With HLE17, we obtain for Cu4TiTe4 (space group I-42m) a directionally averaged hole effective mass (harmonic mean) of 0.827 m_0.

With MACE-MPA-0 (machine-learned potential), we obtain for BaMg2Zn2 (space group C2/m) a K0 of 28 GPa.

With LDA, we obtain for CdPbGeO4 (space group Pmc21) (+1.6% equibiaxial strain in (100), other strain components zero) a density of electronic states g(E) within roughly 0.4 eV on either side of the Fermi level of 0.141 states/eV per atom.

Calculations on In4AlN2As3 (space group R3m) with PBEsol (remark: without LO-TO splitting) yield a highest Γ-point phonon frequency of 514 cm^-1.

Calculations on Ag5In (space group P-62m) with AM05 yield a volume per atom of 17.3 Å3/atom.

Calculations on zincblende cadmium(II) selenide (space group F-43m) (+1% strain applied along the [110] axis) with r2SCAN yield a theoretical density of 5.482 g/cm3, an avg. NN distance rNN of 2.659 Å, a minimum distance from Cd to its nearest neighbors of 2.659 Å, a longest center-to-vertex distance in the Cd coordination polyhedron of 2.662 Å and an average transverse strain of -0.366 %. In the lab, unstrained CdSe (zinc blende, F-43m) shows a density of 5.66 g/cm³.

Calculations on Pb2HgS2Se (space group P-3m1) with DSH+SOC yield a calculated energy gap of 0.57 eV.

Calculations on Ca2IrRhAg (space group Cm) with SCAN+rVV10 yield a volume per atom of 20.7 Å3/atom.

Calculations on BeCu2SiTe4 (space group I-42m) with PBEsol yield an elastic constant C44 of 39.81 GPa, a ν (Hill average) of 0.292, a longitudinal sound velocity vl (polycrystalline) of 4.210 km/s, a vt (polycrystal) of 2.283 km/s and a Debye temperature ΘD from the average sound velocity of 261.1 K.

Calculations on Sr2HfTe4 (space group Pbam) with DD-RSH-CAM yield a calculated energy gap of 1.20 eV.

With vdW-DF-C09, we obtain for CaCu3B (space group P-6m2) a ΔHf of 0.16 eV/atom.

With vdW-DF3-opt1, we obtain for SrGa2Bi (space group P4/mmm) a softest optical mode frequency at q = 0 (negative if unstable) of -49.26 cm^-1.

Calculations on Cs4TeHI (space group I4mm) with PBEsol+D3(BJ) yield a me* of 0.36 m_0.

With PET-OMAD-S (machine-learned potential), we obtain for K2SrTa2O7 (space group I4/mmm) a volume per atom of 14.3 Å3/atom. Experimentally, K2SrTa2O7 (I4/mmm) has a volume of 14.42 Å³/atom (diffraction).

With TASK, we obtain for ZnSiN2 (space group R-3m) a me* of 0.44 m_0.

With PBEsol, we obtain for MnP-type tungsten monophosphide (space group Pnma) ((010) plane strained biaxially by -2%) (remark: without LO-TO splitting) a highest Γ-point phonon frequency of 448 cm^-1.

With mBEEF, we obtain for Ta4Cr3RuN4 (space group I4mm) a calculated energy gap of 0.00 eV.

Calculations on Sc4Mo4Sn3Ge (space group I4mm) with HSE06 yield a calculated energy gap of 0.00 eV.

Calculations on SnSi5 (space group I-4m2) with r2SCAN yield a ΔHf of 0.10 eV/atom.

With PBEsol+D3(BJ), we obtain for LaCuO2 (space group P63/mmc) (remark: without LO-TO splitting) a highest Γ-point phonon frequency of 724 cm^-1. In experiments on LaCuO2 (3-layer polytype, R-3m), the highest zone-centre phonon is 652 cm⁻¹ (powder, Raman).

Calculations on ZnPtSb (space group F-43m) with LDA yield a density of electronic states g(E) within roughly 0.2 eV on either side of the Fermi level of 0.342 states/eV per atom and a mean carrier speed at the Fermi energy of 9.240 10⁵ m/s.

With r²SCAN+D3(BJ), we obtain for Cu2CdHfSe2Te2 (space group Fmm2) a me* of 0.60 m_0.

Calculations on NaInS2 (space group R3m) with HSE06 yield a calculated energy gap of 2.82 eV. Measurements on NaInS2 (R-3m) find a band gap of 2.3 eV.

With HSE06, we obtain for ScCoFeGe2 (space group I-4m2) ((001) plane strained biaxially by -1.5%) a density of electronic states g(E) within roughly 0.2 eV on either side of the Fermi level of 0.330 states/eV per atom, an E_strained − E_unstrained of 5.896 meV atom⁻¹ and an avg. in-plane stress (+ = tension) of -4.279 GPa.

With PBEsol, we obtain for In3SbSe2 (space group I4/mmm) (+2.4% uniaxial strain along [110]) a volume per atom of 25.8 Å3/atom.

Calculations on ordered Zn0.25Hg0.75Te (space group P-43m) with r²SCAN50 yield a volume per atom of 32.5 Å3/atom.

With PBEsol, we obtain for CuAlTe2 (space group R-3m) an orientation-averaged ρλ product of 13.40 10⁻¹⁶ Ω m², an in-plane ρ0 × λ (⊥ c) of 13.65 10⁻¹⁶ Ω m², a ρλ along the c-axis of 12.92 10⁻¹⁶ Ω m², a ν (Hill average) of 0.313, a longitudinal sound velocity vl (polycrystalline) of 4.188 km/s and a vt (polycrystal) of 2.184 km/s.

With RPA@r²SCAN, we obtain for Sr2MgCrO6 (space group I4/m) (remark: doubtful: it includes the strain energy of another functional's geometry) a ΔHf of -2.59 eV/atom.

Calculations on orthorhombic palladium monosilicide (-1.2% strain applied along the [001] axis) with r2SCAN yield a longest center-to-vertex distance in the Pd coordination polyhedron of 2.898 Å and an average transverse strain of 0.505 %.

Calculations on CdSiTeO6 (space group P312) with PBEsol yield an elastic constant C33 of 159.4 GPa, an elastic constant C44 of 40.31 GPa, a ν (Hill average) of 0.306, a longitudinal sound velocity vl (polycrystalline) of 6.177 km/s, a vt (polycrystal) of 3.265 km/s and a Debye temperature ΘD from the average sound velocity of 482.6 K.

With PET-OMAD-S (machine-learned potential), we obtain for WNbGe2 (space group P-6m2) a G_Hill of 73.14 GPa, an isotropic Young's modulus in the Voigt–Reuss–Hill (VRH) scheme of 192.7 GPa, an elastic constant C11 of 206.6 GPa, an elastic constant C12 of 129.0 GPa, an elastic constant C13 of 169.5 GPa and an elastic constant C33 of 310.7 GPa.

With HSE06, we obtain for HfMnAu4 (space group P4/mmm) (remark: without LO-TO splitting) a highest Γ-point phonon frequency of 172 cm^-1.